Calculations on rhombohedral MgBe2Zn2S5 (No. 160) with DD-r2SCANH yield a computed minimum vertical band gap of 4.799 eV. With r²SCAN, we obtain for La2PbSnO6 (R-3) (remark: without LO-TO splitting) a highest phonon wavenumber at q = 0 (without LO–TO splitting) of 610 cm^-1. With PBEsol+DMFT, we obtain for orthorhombic V2CuS4 (No. 44) (5 GPa) a largest screened d-shell local moment in the paramagnetic phase of 0.415 μB, a largest instantaneous d-electron local moment of 1.828 μB and a quasiparticle mass renormalization of 1.449. Calculations on rhombohedral CoPt2NiSi2 (No. 160) (+1.5% (0001) biaxial strain) with HSE06 yield a computed Eg of 0.00 eV. Calculations on Sr4Ga6O12Te (I-43m) with r²SCAN yield a lowest zone-center optical phonon frequency (negative if imaginary) of -31.26 cm^-1. With PBEsol, we obtain for Co2GeS4 (I-42m) a cell volume per atom of 17.9 Å3/atom. Calculations on monoclinic Mg4Se3Te (No. 8) with MACE-MPA-0 (machine-learned potential) yield a ΔEf of -1.16 eV/atom. Calculations on K5H4Cl (Immm) (on the lattice of Rb5H4Cl) with SOGGA (remark: without LO-TO splitting) yield a highest phonon wavenumber at q = 0 (without LO–TO splitting) of 620 cm^-1. Calculations on tetragonal potassium azide with HSE06 yield a computed Eg of 5.53 eV. Calculations on orthorhombic Hg3SSeTe (No. 44) with r2SCAN0 yield a computed Eg of 0.52 eV. With MS-PBEl, we obtain for hexagonal Nb4Li3 (No. 191) (remark: doubtful) an average DOS within approximately ±0.2 eV of the Fermi level of 1.036 states/eV per atom. With PBEsol, we obtain for cubic Ba2Sb (No. 225) an incompressibility of 27 GPa. With PBEsol, we obtain for LaScGe2O7 (C2) (remark: doubtful) a hole effective mass (harmonic mean over directions) of 1.711 m_e. Calculations on tetragonal MoPt2 (No. 139) with r²SCAN yield a ρ0 × λ (∥ c) of 31.54 10⁻¹⁶ Ω m². Calculations on tetragonal Fe2CoPtNi2 (No. 99) (-1.6% (110) biaxial strain) with r2SCAN+rVV10 yield a total magnetic moment per atom of 1.59 μB per atom. Measurements on LiO2 (Fm-3m) find a volume of 8.59 Å³/atom (diffraction). With r²SCAN, we obtain for orthorhombic lithium superoxide (No. 71) a cell volume per atom of 9.0 Å3/atom. With vdW-DF2, we obtain for trigonal YAlN2 (No. 156) a ΔEf of -1.62 eV/atom. Calculations on rhombohedral MoSn2S6 (No. 148) with rVV10 (remark: without LO-TO splitting) yield a highest phonon wavenumber at q = 0 (without LO–TO splitting) of 329 cm^-1. Calculations on orthorhombic Ba2ScAsS3O3 (No. 42) with r²SCAN yield a density ρ of 4.598 g/cm³, an average nearest-neighbour interatomic distance of 2.249 Å, a lattice parameter a of 7.569 Å, a length of lattice vector b of 9.845 Å, a cell parameter along the c axis of 10.44 Å and a mean interatomic distance between oxygen and its 2 nearest neighbouring atoms of 2.047 Å. With PBEsol, we obtain for rhombohedral In2CoNiSb2 (No. 160) an elastic stiffness coefficient c33 of 152.8 GPa, an elastic stiffness coefficient c44 of 47.96 GPa, a νH of 0.314, a longitudinal wave speed cL in a polycrystal of 4.338 km/s, a shear sound speed (polycrystalline) of 2.260 km/s and a ΘD (elastic) of 280.6 K. With r²SCAN, we obtain for tetragonal GaAlN2 (No. 123) (-2% (100) biaxial strain) a cell volume per atom of 8.6 Å3/atom. With PBEsol, we obtain for hexagonal Ir5In (No. 189) a cell volume per atom of 15.0 Å3/atom. Calculations on orthorhombic Cu2Ag (No. 63) with HSE06 yield a computed Eg of 0.00 eV. With HSE06, we obtain for rhombohedral Y2IrNi3 (No. 166) an elastic stiffness coefficient c33 of 211.5 GPa, an elastic stiffness coefficient c44 of 42.49 GPa, a νH of 0.363, a longitudinal wave speed cL in a polycrystal of 4.592 km/s, a shear sound speed (polycrystalline) of 2.128 km/s and a ΘD (elastic) of 284.6 K.